With evGW@r2SCAN, we obtain for C8H10INO (space group P-1) a calculated smallest direct gap of 5.767 eV.
Calculations on CdSnBi2 (space group Pmmn) with MACE-MPA-0 (machine-learned potential) (remark: without LO-TO splitting) yield a highest zone-center phonon of 94 cm⁻¹.
With DFT-PBEsol, we obtain for KNaPo (space group P4/nmm) an elastic Debye temperature of 147.7 K.
With rVV10, we obtain for C5H10N2NiO8 (space group P-1) (P = 4 GPa) (remark: doubtful: the cell isn't fully relaxed) a lowest optical phonon at the zone centre (negative if imaginary) of 61.73 cm⁻¹.
With revTPSS, we obtain for ScLi4Sn (space group F-43m) a density of states within about 0.2 eV of the Fermi level of 0.840 states/eV per atom.
Calculations on NbO3Sr (space group P6_3mc) (P = 15 GPa) with DFT-r2SCAN yield a lattice constant a of 5.484 Å, a lattice constant c of 4.857 Å, a density of 6.001 g/cm³, a mean distance to the nearest neighbour of 2.144 Å and a mean distance from the Nb site to its 6 nearest neighbours of 2.030 Å.
Calculations on AsBa4Hg2P3 (space group P1) (P1 chemical order, 44% hetero-pairs) with r2SCAN0 (remark: doubtful: it includes the strain energy of another functional's geometry) yield an energy relative to the Cm order with 44% unlike pairs of 3.075 meV/atom.
Calculations on copper indium diselenide (CuInSe2) (space group R-3m) with DFT-HSE06 yield a volume of 20.4 Å³ per atom. Measurements on CuInSe2 (I-42d) find a volume of 24.26 Å³/atom (diffraction).
Calculations on Hg2ZnSb2 (space group P3m1) with DFT-PBEsol yield an elastic constant C33 of 78.51 GPa, an elastic constant C44 of 16.13 GPa, a Poisson's ratio (Hill average) of 0.401, a longitudinal speed of sound in a polycrystal of 2.704 km/s, a transverse speed of sound in a polycrystal of 1.098 km/s and an elastic Debye temperature of 126.4 K.
Calculations on AlBa2BrO3 (space group P4/nmm) with optB88-vdW yield a hole mass (harmonic mean over directions) of 1.532 m_e.
With DFT-HSE06, we obtain for AsCo4P3Te4 (space group Cm) a calculated band gap of 0.00 eV.
With DFT (LDA), we obtain for Cu2GeV (space group I4/mmm) (ε_[110] = +2%, uniaxial) a density of states within about 0.2 eV of the Fermi level of 0.805 states/eV per atom, a mean Fermi velocity of 3.399 10⁵ m/s, an energy relative to the unstrained cell of 3.657 meV/atom and a uniaxial stress, positive in tension of 4.706 GPa.
Calculations on In3N7Sc4 (space group I4/mmm) with mBEEF yield a volume of 12.0 Å³ per atom.
Calculations on MgSe4Zn3 (space group Cm) (Cm chemical order, 42% hetero-pairs) with HSEsol yield a calculated band gap of 2.44 eV.
Calculations on Ag6InNi3Sb (space group Cm) (ε_[010] = +1%, uniaxial) with DFT (LDA) yield a density of states within about 0.4 eV of the Fermi level of 0.533 states/eV per atom.
With DFT-PBEsol, we obtain for OZr3 (space group R-3c) (biaxially strained by +3% in the (11-20) plane) a volume of 17.9 Å³ per atom. Experiment gives unstrained OZr3 (R-3c) a volume of 17.83 Å³/atom (diffraction).
With optB88-vdW, we obtain for CdPbSe4Sn2 (space group P-1) (remark: doubtful: it includes the strain energy of another functional's geometry) an energy relative to the P2/m order of -5.641 meV/atom.
Calculations on Br2CsNa (space group P4/nmm) (biaxially strained by -0.75% in the (001) plane) with optB88-vdW yield an electron effective mass of 0.35 electron masses.
Calculations on K6OSe2 (space group P-3m1) with DFT (LDA) yield an electron effective mass of 0.27 electron masses.
With r2SCAN+D3(BJ), we obtain for C15H26O3S (space group P1) (at 0.5 GPa) (remark: doubtful: the cell isn't fully relaxed) a hole mass (harmonic mean over directions) of 4.434 m_e.
Calculations on Hf7Si (space group I4/mmm) with DFT-PBEsol yield a volume of 20.2 Å³ per atom.
Calculations on B4CrMo (space group P6/mmm) with DFT-PBEsol yield a density of states within about 0.4 eV of the Fermi level of 0.581 states/eV per atom, a spin polarisation near the Fermi level of 28.16 % and a largest spin moment on one atom of 1.169 μB.
With SG4, we obtain for VGaO2 (space group R-3m) a volume of 10.7 Å³ per atom.
With PET-OMAD-S+D3(BJ) (machine-learned potential), we obtain for AlAsInP (space group P3m1) (ε_[1-100] = -3%, uniaxial) a volume of 23.1 Å³ per atom.
With DFT-PBEsol, we obtain for NpPd3 (space group P6_3/mmc) a calculated band gap of 0.00 eV.
With DFT-r2SCAN, we obtain for Al2Ge2O7 (space group C2/c) a lattice constant a of 7.161 Å, a lattice constant b of 7.741 Å, a lattice constant c of 9.724 Å, a density of 4.093 g/cm³, a mean distance to the nearest neighbour of 1.741 Å and a β of the conventional cell of 110.4 °. Measurements on it find a = 7.132, b = 7.741, c = 9.702 Å (diffraction structure refinement, on the paper's own axes).
With DFT-r2SCAN, we obtain for AgCa2AlTe4 (space group I-42m) an electron effective mass of 0.23 electron masses.
With HSE06+D3(BJ), we obtain for HfNbPtS6 (space group P3m1) (biaxially strained by -1.5% in the (0001) plane) a density of states within about 0.2 eV of the Fermi level of 0.179 states/eV per atom.
Calculations on As3MoPRe (space group Cm) with HISS yield a volume of 15.6 Å³ per atom.
Calculations on CrLa2MgO6 (space group R-3) (biaxially strained by +0.8% in the (0001) plane) with MACE-MPA-0 (machine-learned potential) yield an energy relative to the unstrained cell of 1.550 meV/atom and a mean in-plane stress, positive in tension of 2.536 GPa.
Calculations on IrSiTa (space group Pnma) with PET-MAD-S 1.6 (machine-learned potential) yield a formation energy of -0.88 eV per atom.
With HSE12s+SOC, we obtain for LuIrAl (space group P-62m) (-1.2% biaxial strain in the (0001) plane) a volume of 18.2 Å³ per atom.